DFT results

With r2SCAN+D3, we obtain for Cu3Au-type PdCu₃ a volume per atom of 12.1 Å³/atom. In the lab, it shows a volume of 12.56 Å³/atom (diffraction).

With r2SCAN+D4, we obtain for L12 LuPt₃ in #221 a volume per atom of 16.5 Å³/atom. In experiments on LuPt3 (Pm-3m), the volume is 16.33 Å³/atom (diffraction).

With MACE-MPA-0 (a learned potential that was trained on PBE), at its own relaxed structure and not DFT's, we obtain for D022 VNi3 in I4/mmm a volume per atom of 11.3 Å³/atom. When it is measured, the volume is 11.14 Å³/atom (diffraction).

With revPBE, we obtain for potassium tetracyanomercurate (K₂Hg(CN)₄) in #227 a volume per atom of 26.8 Å³/atom. In experiments on K2Hg(CN)4 (Fd-3m), the volume is 23.61 Å³/atom (diffraction).

Calculations on rocksalt barium oxide in #225 with PBEsol, at 300 K with vibrations, on the crystal relaxed again in that yield a volume per atom of 21.0 Å³/atom.

With B3LYP, we obtain for monoclinic indium tantalate a volume per atom of 12.4 Å³/atom. In experiments on it, the volume is 11.98 Å³/atom (diffraction).

With r2SCAN+D3, we obtain for NdScO3 in Pnma a volume per atom of 12.9 Å³/atom. Measurements on it find a volume of 12.91 Å³/atom (diffraction).

Calculations on cesium silver bismuth bromide double perovskite with optB86b-vdW yield a volume per atom of 35.8 Å³/atom.

With DFT (r2SCAN), we obtain for cobalt diphosphide (CoP₂) in #14 a volume per atom of 12.9 Å³/atom.

With DFT (PBE), we obtain for D023 zirconium trialuminide a volume per atom of 17.5 Å³/atom. In the lab, ZrAl3 (I4/mmm) shows a volume of 17.28 Å³/atom (diffraction).

With rev-vdW-DF2, we obtain for stannite-type copper cobalt tin sulfide a volume per atom of 19.3 Å³/atom. Experimentally, it has a volume of 19.63 Å³/atom (diffraction).

With PBE0, we obtain for OsSb2 in Pnnm a volume per atom of 21.2 Å³/atom. Experiment gives OsSb2 (Pnnm) a volume of 20.95 Å³/atom (diffraction).

Calculations on KAl3(SO4)2(OH)6 in R-3m with BEEF-vdW yield a volume per atom of 10.0 Å³/atom. In experiments on it, the volume is 9.42 Å³/atom (diffraction).

Calculations on yttrium tritelluride (YTe₃) in #63 with HSEsol yield a volume per atom of 29.1 Å³/atom.

Calculations on Ba₈Sn₄S₁₅ in #29 with B3LYP yield a volume per atom of 31.4 Å³/atom.

Calculations on β-ferrous sulfate with RPBE yield a volume per atom of 13.1 Å³/atom. Experimentally, it has a volume of 11.81 Å³/atom (293 K, diffraction).

With PBE+D3, we obtain for Zr₂Ga in #140 a volume per atom of 19.7 Å³/atom. Experiment gives it a volume of 20.39 Å³/atom (diffraction).

With r2SCANh, we obtain for Tl2SnS3 in C2/m a volume per atom of 28.3 Å³/atom. When it is measured, the volume is 27.15 Å³/atom (diffraction).

Calculations on Sc₃CrO₆ in #148 with SCAN yield a volume per atom of 11.3 Å³/atom.

With revTPSS, we obtain for osmium tetroxide (OsO₄) in #15 a volume per atom of 25.8 Å³/atom. Measurements on OsO4 (C2) find a volume of 16.43 Å³/atom (diffraction).

Calculations on monoclinic copper germanium sulfide with hybrid DFT (HSE06) yield a volume per atom of 18.6 Å³/atom.

With DFT-LDA, we obtain for KTP-type thallium titanyl phosphate a volume per atom of 13.4 Å³/atom. In experiments on it, the volume is 13.72 Å³/atom (293 K, diffraction).

Calculations on rock-salt AgF in Fm-3m with OFR2 yield a volume per atom of 14.6 Å³/atom. Experiment gives AgF (Fm-3m) a volume of 14.89 Å³/atom (diffraction).

Calculations on PdCrO₂ delafossite with DFT (PBEsol) yield a volume per atom of 10.8 Å³/atom.